First-principles data

[LDA] monoclinic TeSe2 (C2), neutral vacant selenium site (Va_Se), 24-atom cell: calculated widest gap near the Fermi level = 0.426 eV, calculated gap between filled and empty levels = 0.426 eV
[HSE06] tetragonal Ag2ZnSiTe4 (I-4), antimony substituting for tellurium (Sb_Te), 1 in 20: calculated widest gap near the Fermi level = 1.250 eV, calculated gap between filled and empty levels = 0.000 eV
[r2SCANh] monoclinic Sn3GeO8 (Cm), neutral germanium interstitial (Ge_i), 36-atom cell (remark: doubtful: the moment doesn't fit the electron count, so bands are partly filled on this k-mesh): calculated widest gap near the Fermi level = 2.138 eV, calculated gap between filled and empty levels = 0.000 eV, net spin moment of the cell = 0.750 μB, largest spin moment on one atom = 0.197 μB
[r2SCAN0] monoclinic Sn4Ge4SSe7 (Pm): calculated widest gap near the Fermi level = 1.785 eV, calculated gap between filled and empty levels = 1.785 eV
[r2SCAN] orthorhombic Y2Sc3In3N8 (Cmm2), neutral vacant nitrogen site (Va_N) (next to 3 In, 1 Sc and 2 Y), 32-atom cell: calculated widest gap near the Fermi level = 1.109 eV, calculated gap between filled and empty levels = 0.000 eV
[HSE06] monoclinic CsAuI4O12 (C2), neutral vacant iodine site (Va_I) (site 1 of 2), 36-atom cell: calculated widest gap near the Fermi level = 2.366 eV, calculated gap between filled and empty levels = 2.366 eV, net spin moment of the cell = 1 μB, largest spin moment on one atom = 0.473 μB [expt.: undoped CsAuI4O12 (C2): band gap 2.6 eV]
[HSEsol] CoSb2-type iridium dinitride: calculated widest gap near the Fermi level = 1.085 eV, calculated gap between filled and empty levels = 1.085 eV
[r2SCAN] CsTe4 (P21/c): calculated widest gap near the Fermi level = 0.745 eV, calculated gap between filled and empty levels = 0.745 eV
[PBEsol] orthorhombic Pb5S4Te (Immm), neutral vacant lead site (Va_Pb) (site 1 of 3), 30-atom cell: calculated widest gap near the Fermi level = 0.579 eV, calculated gap between filled and empty levels = 0.000 eV
[DSH] zircon-type LuVO4 (I41/amd), W substituting for Lu, 25% W (remark: doubtful): calculated widest gap near the Fermi level = 2.792 eV [expt.: undoped LuVO4 (I41/amd): band gap 3.8 eV (single crystal)]
[HSE06] GeSi13 (Imm2), neutral Si vacancy (site 6 of 7), 70-atom cell: calculated widest gap near the Fermi level = 0.336 eV, calculated gap between filled and empty levels = 0.336 eV
[TM] rhombohedral Ga3Al3B2P8 (R3m): calculated widest gap near the Fermi level = 0.854 eV, calculated gap between filled and empty levels = 0.854 eV
[B3LYP] monoclinic PbAl2TiO6 (C2/c): calculated widest gap near the Fermi level = 5.256 eV, calculated gap between filled and empty levels = 5.256 eV
[HSE06] monoclinic Cd2ZnWO6 (P21/c): calculated widest gap near the Fermi level = 4.017 eV, calculated gap between filled and empty levels = 4.017 eV
[r2SCAN] Ag3PS4 (Pmn21), Co substituting for Ag (site 2 of 2), 1 in 12: calculated widest gap near the Fermi level = 0.923 eV, calculated gap between filled and empty levels = 0.923 eV [expt.: undoped Ag3PS4 (Pmn21): band gap 2.43 eV (powder, diffuse reflectance)]
[MGGAC] Mg2PN3 (Cmc21), Ir substituting for Mg, 1 in 12: calculated widest gap near the Fermi level = 1.519 eV, calculated gap between filled and empty levels = 1.519 eV [expt.: undoped Mg2PN3 (Cmc21): band gap 5.3 eV (powder, N K-edge X-ray emission and absorption spectroscopy)]
[HSE06] MgCd2SSe2 (Cm), Bi substituting for Se (site 4 of 4), 1 in 12: calculated widest gap near the Fermi level = 0.895 eV, calculated gap between filled and empty levels = 0.895 eV, net spin moment of the cell = 1 μB, largest spin moment on one atom = 0.319 μB
[HSE06] orthorhombic K2BC3N3 (Fdd2), selenium substituting for nitrogen (Se_N) (4-fold site), 1 in 12: calculated widest gap near the Fermi level = 2.296 eV, calculated gap between filled and empty levels = 2.296 eV, net spin moment of the cell = 1 μB, largest spin moment on one atom = 0.329 μB
[HSE06] hexagonal CsLuTe2 (P63/mmc), yttrium substituting for lutetium (Y_Lu), 1 in 8: calculated widest gap near the Fermi level = 2.050 eV, calculated gap between filled and empty levels = 2.050 eV
[HSE06] tetragonal Li2SrSnSe4 (I-42m), neutral lithium interstitial (Li_i), 32-atom cell: calculated widest gap near the Fermi level = 2.377 eV, calculated gap between filled and empty levels = 0.000 eV
[vdW-DF-C09] tetragonal BaYF5 (P4/mmm): calculated widest gap near the Fermi level = 6.620 eV, calculated gap between filled and empty levels = 6.620 eV
[LAK] orthorhombic In6P5As (Pmm2), neutral vacant phosphorus site (Va_P) (site 1 of 3), 24-atom cell (remark: doubtful: the moment doesn't fit the electron count, so bands are partly filled on this k-mesh): calculated widest gap near the Fermi level = 0.203 eV, calculated gap between filled and empty levels = 0.000 eV
[r2SCAN+D3(BJ)-ATM] gallium mononitride (GaN), titanium substituting for gallium (Ti_Ga), 1 in 24 (remark: doubtful: the run may have ended in a false, metastable or unconverged electronic or spin state): calculated widest gap near the Fermi level = 2.544 eV, calculated gap between filled and empty levels = 0.000 eV [expt.: undoped GaN (2H, P63mc): band gap 3.39 eV (300 K)]
[r2SCAN+D3(BJ)] monoclinic NbSeBr3 (P2/c), neutral niobium interstitial (Nb_i), 40-atom cell: calculated widest gap near the Fermi level = 0.288 eV, calculated gap between filled and empty levels = 0.288 eV
[r2SCAN] tetragonal Ba2HFBr2 (P-4m2), iodine substituting for bromine (I_Br), 1 in 8: calculated widest gap near the Fermi level = 4.222 eV, calculated gap between filled and empty levels = 4.222 eV
[revM06] orthorhombic zinc monoxide (ZnO) (Pbca), neutral zinc interstitial (Zn_i), 32-atom cell: calculated widest gap near the Fermi level = 3.079 eV, calculated gap between filled and empty levels = 3.079 eV [expt.: undoped ZnO (P63mc): band gap 3.4 eV]
[mBJ] tetragonal BaBe2N2 (I4/mcm): calculated widest gap near the Fermi level = 2.383 eV, calculated gap between filled and empty levels = 2.383 eV
[DD-RSH-CAM] cubic Rb2PoBr6 (Fm-3m), antimony substituting for polonium (Sb_Po), 1 in 4 (remark: doubtful): calculated widest gap near the Fermi level = 1.691 eV
[HSE06] rhombohedral CaIn2TiO6 (R3): calculated widest gap near the Fermi level = 4.305 eV, calculated gap between filled and empty levels = 4.305 eV
[HSE06] Ag2Ga2Se3Te (C2): calculated widest gap near the Fermi level = 1.343 eV, calculated gap between filled and empty levels = 1.343 eV
[HSE06] NaLiZnO2 (P3m1): calculated widest gap near the Fermi level = 3.410 eV, calculated gap between filled and empty levels = 3.410 eV
[HSE06] cubic Ba2MgMoO6 (Fm-3m), sulfur substituting for oxygen (S_O), 1 in 24: calculated widest gap near the Fermi level = 2.678 eV, calculated gap between filled and empty levels = 2.678 eV [expt.: undoped Ba2MgMoO6 (Fm-3m): band gap 2.7 eV (powder, diffuse reflectance)]